GaAlO3 (space group R3m, #160), ultrathin sheet, 1 layer / PBEsol (remark: doubtful) / electron affinity (EA): 4.47 eV
TiGeSi (space group C2/c), (010) surface, 16.7 Å film / PBE / calculated band gap: 0.00 eV
In2Ga3AlN6 (space group P3m1, #156), neutral nitrogen vacancy (site 3 of 6), 48-atom cell, from the pure elements / r2SCAN+rVV10 (remark: doubtful: it includes the strain energy of another functional's geometry) / formation energy E_f: 3.11 eV
LaRu2P2 (space group I4/mmm), (101) surface, 3.8 Å film / LDA / calculated band gap: 0.00 eV [expt.: bulk LaRu2P2 (I4/mmm): band gap 0 eV (a metal, no gap)]